Calculated properties

When BaMnSb2 (space group No. 139) is calculated with GGA-PBE, the energy of formation is -0.5 eV per atom. When Zr2VN (space group No. 194) is calculated with RPBE, the density of states within about 0.2 eV of the Fermi level is 0.898 states/eV per atom, the spin polarisation near the Fermi level is 29.10 % and the largest spin moment on one atom is 1.501 μB. We ran GGA-PBEsol on ordered Cd0.5Hg0.5Te (space group No. 156) (+2% equibiaxial strain in (0001)) and found that its computed band gap is 0.0 eV. When K2La2Sn3O10 (space group I4/mmm) is calculated with CHGNet 0.3.0 (machine-learned potential) (remark: without LO-TO splitting), the top optical phonon is 676 cm⁻¹. We ran GGA-PBE on hexagonal Ni2In (6 GPa) and found that its volume is 14 Å³ per atom. In the lab, Ni2In (P63/mmc) at ambient pressure shows a volume of 13.56 Å³/atom (diffraction). When ZrW4C5 (space group P-6m2) (on the lattice of NbW4C5) is calculated with GGA-PBEsol, the mean distance to the nearest neighbour is 2.175 Å and the mean distance from the Zr site to its 6 nearest neighbours is 2.319 Å. When MgTiO3 (space group No. 160) is calculated with GGA-PBE (remark: doubtful: the cell isn't fully relaxed), the volume is 12 Å³ per atom. Experimentally, MgTiO3 (R-3) has a volume of 10.26 Å³/atom (diffraction). When CuAu-ordered Ga2PAs (space group P-4m2) is calculated with DFT-LDA, the volume is 21 Å³ per atom. We ran PET-OMat-S (machine-learned potential) on zinc-blende AlP (+2% equibiaxial strain in (001)) and found that its energy relative to the unstrained cell is 6.322 meV/atom and its mean in-plane stress, positive in tension is 2.395 GPa. When SbNbC2 (space group No. 186) is calculated with PET-MAD-S 1.6 (machine-learned potential) (remark: doubtful: it relaxed to a cell whose proportions differ from the given one's by over 8%), the bulk modulus is 74 GPa. We ran PBE+D3(BJ) on ScNbS4 (space group P2/m) and found that its lattice constant a is 5.552 Å, its lattice constant b is 3.487 Å, its lattice constant c is 6.139 Å, its density is 3.718 g/cm³, its mean distance to the nearest neighbour is 2.459 Å and its β of the conventional cell is 90.08 °. When hexagonal InN (+0.5% equibiaxial strain in (0001)) is calculated with GGA-PBE, the volume is 16 Å³ per atom. Experiment gives unstrained InN (P63mc) a volume of 15.39 Å³/atom (diffraction). We ran SevenNet-l3i5 (machine-learned potential) on Ca2FeI6 (space group No. 225) and found that its volume is 34 Å³ per atom. We ran MACE-MPA-0+D3(BJ) (machine-learned potential) on TiSiO4 (space group No. 65) (-2% equibiaxial strain in (001)) (remark: without LO-TO splitting) and found that its top optical phonon is 893 cm⁻¹. When La2PbHfO6 (space group No. 148) (8 GPa) is calculated with MACE-MPA-0 (machine-learned potential), the volume is 15 Å³ per atom. We ran GGA-PBEsol on AgLaTa2O7 (space group No. 123) and found that its energy of formation is -2.6 eV per atom. When KNbO3 (space group Amm2) (+1% uniaxial strain along [100]) is calculated with SCAN, the computed smallest direct gap is 3.422 eV. When YTaC2 (space group R-3m) is calculated with GGA-PBE, the density of states at the Fermi level is 0.164 states/eV per atom and the mean Fermi velocity is 5.684 10⁵ m/s. When Sr2SnO4 (space group I4/mmm) (on the lattice of Sr2TiO4) is calculated with GGA-PBEsol, the static permittivity is 17. When an ultrathin sheet of ordered PbS0.5Se0.5 (-2% in-plane uniaxial strain perpendicular to the shortest lattice vector) is calculated with PET-OMat-S (machine-learned potential), the energy relative to the unstrained cell is 1.331 meV/atom and the uniaxial stress, positive in tension is -0.456 N/m. When ordered InTe0.25Se0.375S0.375 (space group No. 156) is calculated with PET-OMat-S+D3(BJ) (machine-learned potential), the volume is 29 Å³ per atom. When ordered Hf0.5Ti0.5Cl4 (space group No. 3) (+3% [001] uniaxial strain) is calculated with PBE+D3(BJ), the volume is 27 Å³ per atom. We ran GGA-PBEsol on LiMnF3 (space group No. 148) (-1% equibiaxial strain in (11-20)) and found that its volume is 11 Å³ per atom. When ordered In0.6Al0.4P (space group No. 160) is calculated with MACE-MPA-0 (machine-learned potential), the energy of formation is -0.4 eV per atom.